Simulation summary

We ran AM05 on α-Li3N (+1% (0001) biaxial strain) and found that its volume is 11.6 Å3/atom. In the lab, unstrained Li3N (P6/mmm) shows a volume of 11.36 Å³/atom (diffraction).